First-principles data

According to DFT (PBE), LaTaO₄ (Pmn2₁) has a computed VBM–CBM gap of 3.95 eV.
According to r2SCAN meta-GGA, MnCoNi₂ (Pmmm) (-0.8% (001) biaxial strain) (remark: not the ground state) has a computed VBM–CBM gap of 0.00 eV.
At the r2SCAN meta-GGA level, Li2O (Fm-3m) (+1.2% biaxial strain in the (110) plane) shows a computed VBM–CBM gap of 5.64 eV. Experiment gives unstrained Li2O (Fm-3m) a band gap of 8.0 eV (single crystal).
According to r2SCAN meta-GGA, W₃Mo₂Si₁₀ (Fmmm) has a computed VBM–CBM gap of 0.00 eV.
According to HSE06@PBE, CaSn₂ZnO₄ (I4mm) (+2% (001) biaxial strain) has a computed VBM–CBM gap of 2.27 eV.
According to DFT (PBE), a free-standing 2D crystal of Zr₂SnPtS₈ (using the Zr₂SnPtSe₈ cell parameters) has a computed VBM–CBM gap of 0.82 eV.
According to HSE06@PBE, ZrSiN2O (Cc) has a computed VBM–CBM gap of 4.90 eV.
At the HSEsol level, Ge₂CO₆ (C2) (using the Si₂CO₆ cell parameters) shows a computed VBM–CBM gap of 5.92 eV.
At the r2SCAN meta-GGA level, PbReO₃ (P6₃mc) shows a computed VBM–CBM gap of 0.00 eV.
At the HSE06@PBE level, Ba₂InSbSe₅ (Cmc2₁) (-1.5% (001) biaxial strain) shows a computed VBM–CBM gap of 1.47 eV. Experimentally, unstrained Ba2InSbSe5 (Cmc21) has a band gap of 1.92 eV (powder).
According to rev-vdW-DF2, CsRbAu2 (Fm-3m) has a computed VBM–CBM gap of 0.60 eV.
At the PBE+U level, Sr₂ZrTiO₆ (Pmm2) shows a computed VBM–CBM gap of 2.70 eV.
According to PBE0@PBE, Si2GeO6 (C222) (-0.8% biaxial strain in the (001) plane) has a computed VBM–CBM gap of 7.34 eV.
According to MS2, YSc4Al2N7 (I4mm) (remark: doubtful: so small a gap may close between the k-points) has a computed VBM–CBM gap of 0.04 eV.
At the GW (G₀W₀@PBE) level, LuAgZnP₂ (P3m1) (remark: doubtful) shows a computed VBM–CBM gap of 0.71 eV.
According to DFT (PBE), delafossite LaCuO₂ (+0.75% (0001) biaxial strain) has a computed VBM–CBM gap of 2.42 eV.
According to HSE06@PBE, a sheet of WMoS2Te2 (+4.8% biaxial strain in its plane) has a computed VBM–CBM gap of 1.04 eV.
At the DFT-LDA level, Mo₃VS₂Te₆ (Pmm2) (+3% (010) biaxial strain) shows a computed VBM–CBM gap of 0.00 eV.
According to HSE06@PBE, Al3InAs4 (P-43m) has a computed VBM–CBM gap of 2.07 eV.
According to HSE06@PBE, a free-standing 2D crystal of AlIn₄GaTe₃Se₃ (-0.75% equibiaxial in-plane strain) has a computed VBM–CBM gap of 2.33 eV.
According to DFT-LDA, Zr3CN (R3c) (+3% biaxial strain in the (0001) plane) has a computed VBM–CBM gap of 0.00 eV.
According to GFN1-xTB (tight binding), AlB₃N₃P (Cm) (+1% (001) biaxial strain) has a computed VBM–CBM gap of 0.56 eV.
At the GLLB-SC level, cotunnite-type BaBr₂ (pressure: 8 GPa) shows a computed VBM–CBM gap of 6.53 eV.
At the DFT (PBEsol) level, MgZnO₂ (P4/mmm) shows a computed VBM–CBM gap of 1.56 eV. As measured, Mg0.5Zn0.5O (alloy) has a band gap of 4.5 eV (film).